## Cr₂CaSe₄(101̄) surface (P2/m, No. 10)
DFT (r2SCAN) results
remark: may be polar
surface energy: 0.60 J/m2

## barite-type CaSO₄ (Pnma, No. 62)
DFT (r2SCAN) results
formation energy: -2.35 eV/atom
observed: CaSO4 (Cmcm): formation enthalpy -1432.7 kJ/mol (298 K)

## Ir₇Fe₅ (Cmmm, No. 65)
DFT (r2SCAN) results
bulk modulus: 263 GPa

## Li₂O (Fm3̄m, No. 225)
derived from HSE06 under pressure (with r²SCAN+rVV10's cells and pressures) results
size of the slope of the HSE06 band gap with the logarithm of the volume: 2.37 eV

## Ti6C5 (C2/m)
DFT (r2SCAN) results
formation energy: -0.98 eV/atom

## Sr₃BaSi₄O₁₂ (C2, No. 5)
hybrid DFT (HSE06) results
theoretical least direct gap: 6.32 eV
theoretical band gap with spin-orbit coupling: 6.32 eV

## Sr₂BaBr₆ (P3̄1m, No. 162)
DFT (r2SCAN) results
bulk modulus: 20 GPa

## MgCu₂SiSeS₃ (Cm, No. 8)
r²SCAN+rVV10 results
density: 3.85 g/cm³
energy above competing phases: 19 meV/atom
cohesive energy: 4.13 eV/atom

## HoVB4 (Pbam), (110) surface
DFT (r2SCAN) results
work function: 3.75 eV

## Mo₃Rb₂O₁₀ (C2/c, No. 15)
hybrid DFT (HSE06) results
theoretical least direct gap: 4.97 eV

## LaTe₃ (Cmcm, No. 63)
HSE06 with spin-orbit coupling results
theoretical band gap: 0.00 eV
observed: band gap 0 eV (a metal, no gap)

## pyrite-type PdN₂ (Pa3̄, No. 205)
DFT (r2SCAN) results
bulk modulus: 70 GPa

## Rh₂CeB₂C (I4/mmm, No. 139)
DFT (r2SCAN) results
formation energy: -0.69 eV/atom

## LiFeO2 (Pna21)
r²SCAN+U results
net magnetic moment: 0.00 μB/atom

## Cu₂Sr₄O₇ (P2₁/c, No. 14)
r²SCAN+U results
shear modulus: 59 GPa
Young's modulus: 150 GPa

## Ti3V2Si3 (P63/mcm), (10-11) surface
DFT (r2SCAN) results
work function: 3.73 eV

## AgNa₄Cl₅ (Immm, No. 71)
r²SCAN+rVV10 results
net magnetic moment: 0.00 μB/atom

## Sr₂Ge₂Se₅ (P2₁/c, No. 14)
r²SCAN+rVV10 results
net magnetic moment: 0.00 μB/atom

## ScSeS (P-1)
r²SCAN+rVV10 results
net magnetic moment: 0.00 μB/atom

## Ruddlesden–Popper Sn₂Ba₃O₇
AFQMC on cohesion (against r²SCAN) results
correction by AFQMC to the cohesive energy: -0.05 eV per atom

## ErNiO3 (Pnma)
DFT (r2SCAN) results
shear modulus: 93 GPa
Young's modulus: 243 GPa

## MnSe₂O₆ (P2₁/c, No. 14)
r²SCAN+U results
volume: 14.0 Å³/atom

## GaLi₅F₈ (P4₃32, No. 212)
DFT (r2SCAN) results
volume: 9.8 Å³/atom

## chalcopyrite CdGeP₂
the RPA on a second structure type (on r²SCAN's orbitals) results
relative energy of the α-NaFeO2-type form by the RPA: 310 meV per atom
absolute RPA energy difference from the α-NaFeO2-type form: 310 meV per atom